rhombohedral boron monosulfide / HSE06+D3 / theoretical lowest direct bandgap 4.21 eV / mass density 2.71 g/cm^3 / formation energy with respect to competing phases -85 meV per atom
Ba$_2$SeS in R$\bar{3}$m / HSE06 hybrid DFT / theoretical lowest direct bandgap 3.10 eV
SrMg2N2 in P-3m1 / HSE06 hybrid DFT / theoretical lowest direct bandgap 2.93 eV / theoretical band gap including spin-orbit coupling 2.92 eV
AlSiCN in Pmc2$_1$ / HSE06 hybrid DFT / theoretical lowest direct bandgap 4.26 eV
Sm$_2$BeGa$_2$O$_7$ in P$\bar{4}$2$_1$m / HSE06 hybrid DFT (remark: 4f levels left out) / theoretical lowest direct bandgap 5.25 eV / theoretical band gap including spin-orbit coupling 5.23 eV
HgZn3Te4 in I-42m / HSE06 hybrid DFT / theoretical lowest direct bandgap 1.56 eV / theoretical band gap including spin-orbit coupling 1.25 eV
Ti$_3$SnO$_8$ in P2 / HSE06 hybrid DFT / theoretical lowest direct bandgap 4.22 eV / mass density 5.12 g/cm^3 / formation energy with respect to competing phases 40 meV per atom
LiHoSe$_2$ in R$\bar{3}$m / HSE06 hybrid DFT (remark: 4f levels left out) / theoretical lowest direct bandgap 3.63 eV
K$_4$CaF$_6$ in R$\bar{3}$c / HSE06 hybrid DFT / theoretical lowest direct bandgap 8.39 eV
beta-tantalum oxide nitride / HSE06 hybrid DFT / theoretical lowest direct bandgap 3.37 eV / theoretical band gap including spin-orbit coupling 3.13 eV; vs measured: smallest direct gap = 2.67 eV (powder, optical), band gap = 2.29 eV
Ba$_8$Sr$_7$MoO$_4$(O$_2$)$_{14}$ in P1 / HSE06 hybrid DFT / theoretical lowest direct bandgap 1.91 eV
CuAs$_2$O$_6$ in C2/m / HSE06 hybrid DFT / theoretical lowest direct bandgap 3.69 eV